Formula & Symmetry & System & Theory & Cell volume per atom [Å³ per atom] & observed \\
\hline
SrAl2H2 & P-3m1 & - & r²SCAN+rVV10 & 16.7 & volume = 16.75 Å³/atom (diffraction) \\
Th$_7$Se$_8$ & Fm$\bar{3}$m, No. 225 & - & r²SCAN+rVV10 & 27.1 & - \\
PbHfO$_4$ & P2/c, No. 13 & - & r²SCAN+rVV10 & 12.9 & - \\
BaAlSi & P4/nmm & - & DFT (PBE) & 30.0 & - \\
YRuSi & P4/nmm, No. 129 & - & DFT (r2SCAN) & 19.2 & - \\
La$_2$Al$_2$O$_5$(OH) & Fmm2, No. 42 & no spin & DFT (r2SCAN) & 10.3 & - \\
SnTa$_2$O$_7$ & I$\bar{4}$m2, No. 119 & - & r²SCAN+rVV10 & 13.7 & SnTa2O7 (C2/c): volume = 11.56 Å³/atom (diffraction) \\
CsAu$_5$Sn$_4$ & P$\bar{3}$m1, No. 164 & - & DFT (PBE) & 28.6 & - \\
Pr2Ni2Sn & Immm & - & DFT (r2SCAN) & 21.8 & - \\
Hf$_5$NiSb$_2$ & I4/mcm, No. 140 & - & DFT (r2SCAN) & 20.3 & - \\
NaAcSe$_2$ & R$\bar{3}$m, No. 166 & - & DFT (r2SCAN) & 30.5 & - \\
Ca2YF7 & C2 & - & r²SCAN+rVV10 & 12.1 & - \\
LaRhGe & Pnma, No. 62 & - & DFT (PBEsol) & 19.7 & - \\
Ho3Ir3Ga8 & Immm & - & DFT (r2SCAN) & 17.7 & - \\
RbKGe2O3 & R-3m & - & DFT (r2SCAN) & 19.8 & - \\
Be$_2$PoTe & P3m1, No. 156 & - & r²SCAN+rVV10 & 23.6 & - \\
Ag$_2$HgO$_2$ & I4/mmm, No. 139 & - & r²SCAN+rVV10 & 15.6 & Ag2HgO2 (P43212): volume = 16.05 Å³/atom (diffraction) \\
Nb$_3$NiSi$_3$ & C2/m, No. 12 & - & DFT (r2SCAN) & 14.8 & - \\
Cs$_3$C$_8$ & R$\bar{3}$m, No. 166 & - & r²SCAN+rVV10 & 29.8 & - \\
CsAgAu$_2$S$_2$ & C2/m, No. 12 & - & r²SCAN+rVV10 & 27.9 & - \\
K5Tl(IO3)6 & P3 & - & DFT (r2SCAN) & 17.8 & - \\
SmPtCu$_4$ & F$\bar{4}$3m, No. 216 & - & DFT (r2SCAN) & 14.6 & - \\
SrAu$_2$O$_2$ & I4$_1$/amd, No. 141 & - & DFT (r2SCAN) & 17.5 & - \\
ThCoP & I4$_1$md, No. 109 & - & DFT (r2SCAN) & 18.0 & - \\